* half-Heusler GePtZr, using the TiPtGe cell parameters: GW (G0W0@PBE) theoretical E$_{gap}$ 1.7 eV
* CHf$_{3}$N$_{2}$ (space group P-3m1, #164): SCAN theoretical E$_{gap}$ 0.0 eV
* CsCl-type AuZn: r²SCAN DOS near E$_{F}$ (about ±0.2 eV) 0.226 states/eV per atom, mean Fermi velocity ⟨v$_{F}$⟩ 15.89 10⁵ m/s
* CuCrS2 (space group R3m): revPBE highest spin magnetic moment among all atomic sites 2.726 Bohr magnetons [experimental value: ordered moment 2.37 μB (for Cr, by neutron diffraction)]
* Ge$_{5}$Sn$_{3}$ (space group P3m1, #156), -3.6% strain applied along the [0001] axis: GFN1-xTB (tight binding) volume per atom 27 A^3/atom
* Cd$_{2}$PtZn (space group P4/mmm, #123), -2% strain applied along the [001] axis: DFT-LDA DOS near E$_{F}$ (about ±0.2 eV) 0.334 states/eV per atom, mean Fermi velocity ⟨v$_{F}$⟩ 9.728 10⁵ m/s, uniaxial stress σ (positive in tension) -2.150 GPa
* Al$_{2}$SSe (space group P-6m2, #187), +0.8% equibiaxial strain in (0001): PBE+D3(BJ) volume per atom 23 A^3/atom
* Ag3VO4 (space group I-42m), at 4 GPa: GGA-PBEsol theoretical minimum direct band gap 0.650 eV
* Br$_{6}$Cs$_{5}$Rb (space group P-3m1, #164): SevenNet-0 (machine-learned potential) Hill-averaged shear modulus G$_{H}$ 2.98 GPa, Young's modulus (Voigt–Reuss–Hill average) 8.25 GPa, elastic constant C$_{11}$ 15.66 GPa, elastic constant C$_{12}$ 8.29 GPa, elastic constant C$_{13}$ 11.56 GPa, elastic constant C$_{33}$ 14.51 GPa
* FeNi (space group R-3m, #166), under biaxial strain of +1.5% in the (0001) plane, other dimensions fixed: EAM (force field) strain energy 5.587 meV/atom, average in-plane normal stress (+ tensile, − compressive) 5.095 GPa
* Cu$_{4}$S$_{4}$Ti (space group I-42m, #121): HSE03 theoretical minimum direct band gap 2.554 eV
* HfSe$_{4}$Sn (space group Cmmm, #65): LDA (VWN) DOS near E$_{F}$ (about ±0.2 eV) 0.201 states/eV per atom
* AlIn$_{2}$O$_{6}$Sc (space group R3, #146), [0001] axis strained by +2%, remaining dimensions unchanged: GGA-PBEsol strain energy 3.024 meV/atom, uniaxial stress σ (positive in tension) 4.881 GPa
* Li$_{3}$NbS$_{4}$ (space group P-43m, #215): AM05+U volume per atom 28 A^3/atom
* HfO$_{6}$Zr$_{2}$ (space group P-3m1, #164): GGA-PBE D$_{calc}$ 7.603 g/cm3, mean nearest-neighbor separation 2.205 angstrom, cell length a 3.610 angstrom, c 8.844 angstrom, mean distance between the hafnium site and the 8 closest atoms 2.203 angstrom
* WTeO6 (space group P21): PET-OMat-S (machine-learned potential) lowest ω$_{opt}$(Γ) (< 0 if imaginary) 19.61 cm⁻¹